crystal	space group	functional	average volume per atom [Å³ per atom]	experiment
Pd2In3	P-3m1	MACE-MPA-0 (a learned potential that was trained on PBE), at its own relaxed structure and not DFT's	20.6	-
Ce2O3	P-3m1	PBE0	15.8	Ce2O3 (P321): volume = 15.80 Å³/atom (diffraction)